Calculated properties

RhNiGdSi2 in I-4m2 | r2SCAN+rVV10 | formation energy -0.97 eV per atom
Fe24K12O41 in P-3m1 | r2SCAN+U | formation energy -1.73 eV per atom
CrPtLiO4 in Imma | DFT-PBEsol | calculated band gap 0.72 eV
Rb2CaSe2O6 in R-3m | DFT-r2SCAN | electronic permittivity by r2SCAN 2.83
In2CaTe4 in I422 | DFT-r2SCAN | density 5.34 g/cm³ | energy above competing phases 71 meV/atom | cohesive energy 3.08 eV/atom
InLuN2 in R-3m | DFT-r2SCAN | density 10.16 g/cm³ | energy above competing phases 93 meV/atom | cohesive energy 5.07 eV/atom
SrAl2O7B2 in R32 | DFT-r2SCAN | density 2.73 g/cm³ | energy above competing phases 22 meV/atom | cohesive energy 6.50 eV/atom
TbNi2Al5 in Immm | DFT-r2SCAN | volume 16.1 Å³ per atom
AgSiBO4 in R-3m | r2SCAN+rVV10 | magnetic moment 0.00 μB per atom
Ca5Sb2Te3Cl10 in P-3m1 | DFT-HSE06 | calculated least direct gap 1.14 eV
BiAgS2 in Fd-3m | DFT-PBEsol | density 7.41 g/cm³; vs experiment: BiAgS2 (matildite, P-3m1): density = 6.99 g/cm³ (calculated from cell, X-ray)
Co2TiSi in Fm-3m | DFT-PBE | magnetic moment 0.50 μB per atom; vs experiment: saturation moment per atom = 0.49 μB (L2_1 Heusler, 5 K, SQUID magnetometry)
RbSiF5 in Pna21 | PBE0 | formation energy -3.29 eV per atom
pyrochlore NaSbO3 | r2SCAN+rVV10 | density 4.77 g/cm³ | energy above competing phases 43 meV/atom | cohesive energy 4.29 eV/atom; vs experiment: NaSbO3 (R-3): density = 4.8 g/cm³ (powder, commercial grade, about 95% pure)
LaBaKI6 in P312 | DFT-r2SCAN | density 3.27 g/cm³ | energy above competing phases 58 meV/atom | cohesive energy 3.41 eV/atom
Ni2O3 in C2/m | r2SCAN+U | formation energy -0.87 eV per atom; vs experiment: Ni2O3 (phase not stated): formation enthalpy = -489.5 kJ/mol
Pd3Br2Cl4 in C2/m | r2SCAN+rVV10 | formation energy -0.57 eV per atom
RuKO3 in Fd-3m, bands: r2scan | DFT-r2SCAN | width W of the frontier d bands 2.40 eV | strongest hopping in the frontier d bands 0.311 eV | spread of the frontier d orbitals' levels 0.25 eV
AlPtY in P213 | DFT-r2SCAN | magnetic moment 0.00 μB per atom
Be2LuEu2Si4 in Amm2 | DFT-r2SCAN | largest atomic moment 6.74 μB | magnetisation 1.01 T | size of the spin polarisation at Fermi level 27 % | lead of parallel spins over the best other order 2 meV per magnetic atom
InOsTh in Pnma | DFT-r2SCAN | density 13.21 g/cm³ | energy above competing phases -8 meV/atom | cohesive energy 5.86 eV/atom | states at Fermi level 0.52 per eV per atom
La2SeI4 in C2/m | r2SCAN+rVV10 | formation energy -1.88 eV per atom
TiCuS2 in Pnma, spin-unpolarized | DFT-r2SCAN | formation energy -1.03 eV per atom
BaTaWO6 in P2/m, no spin | DFT-r2SCAN | formation energy -2.88 eV per atom